Simulation summary

1. hafnium indium carbide MAX phase, neutral V_In defect, 32-atom host supercell: r2SCAN meta-GGA N(E) within ~0.4 eV of E_F 0.348 states/eV per atom
2. InSb (indium(III) antimonide), slab cut parallel to the (110) plane, thickness ≈ 12 Å, P substituted for the outermost Sb: DFT (PBE) calculated min. direct gap 0.266 eV
3. ScIn2AlN4, (010) film, about 8 Å thick (on the ordered crystal's own axes), with Sb for the outermost N: HSEsol calculated E_gap 1.62 eV
4. GeSi7 (Pmm2): PET-MAD-S 1.6 (machine-learned potential) cell volume per atom 20.5 Å^3/atom
5. Al2GaInO6 (R3, rhombohedral): DFT (PBE) theoretical density 5.485 g/cm³, mean nearest-neighbour distance 1.939 Å, a 5.083 Å, length of lattice vector c 13.58 Å, average distance from Ga to its 6 nearest neighbors 2.036 Å, average distance from In to its 6 nearest neighbors 2.193 Å
6. orthorhombic lithium gallium sulfide, neutral Li_S defect (site 1 of 2), pure-element reservoirs, 32-atom supercell: PBEsol+D3(BJ) (remark: doubtful: it includes the strain energy of another functional's geometry) formation enthalpy 2.48 eV
7. rocksalt calcium telluride: WC calculated E_gap 1.59 eV; vs experiment: optical gap = 4.1 eV
8. Pt3TiSi4 (Pm, monoclinic), As_Si defect (site 1 of 4), sublattice concentration 1/16: r2SCAN meta-GGA N(E) within ~0.4 eV of E_F 0.454 states/eV per atom
9. VTiO4 (P-421m, tetragonal), (100) surface, film 4.6 angstroms in thickness: PW91 (remark: doubtful: it includes the strain energy of another functional's geometry) surface formation energy 0.75 J/m2
10. Al2CuCoRu2 (P2/m, monoclinic): LAK calculated E_gap 0.00 eV
11. Al2SrSi2 (P-3m1, trigonal), neutral V_Si defect, 30-atom host supercell: DFT (PBEsol) mean radial displacement of the defect's first coordination shell (positive outward) -0.059 Å, greatest distance moved by any host atom 0.174 Å
12. CdSiBi2 (I-42d, tetragonal), (110) surface, film 4.6 angstroms in thickness: HSEsol calculated min. direct gap 0.821 eV